Calculated properties

r²SCAN run on Pt5Al in C2/m, #12 finished: atomic volume = 15.0 Å3/atom
GGA-PBEsol run on MgCd3Hf4Pt6 in Pm, #6 (remark: doubtful: it relaxed to a cell whose proportions differ from the given one's by over 8%) finished: atomic volume = 18.6 Å3/atom
MACE-MPA-0 (machine-learned potential) run on Ga4Al6P2Sb3As5 in C2, #5 finished: atomic volume = 24.6 Å3/atom
LDA run on L12 CrPt3 finished: atomic volume = 14.1 Å3/atom [experiment: volume = 14.52 Å³/atom (diffraction)]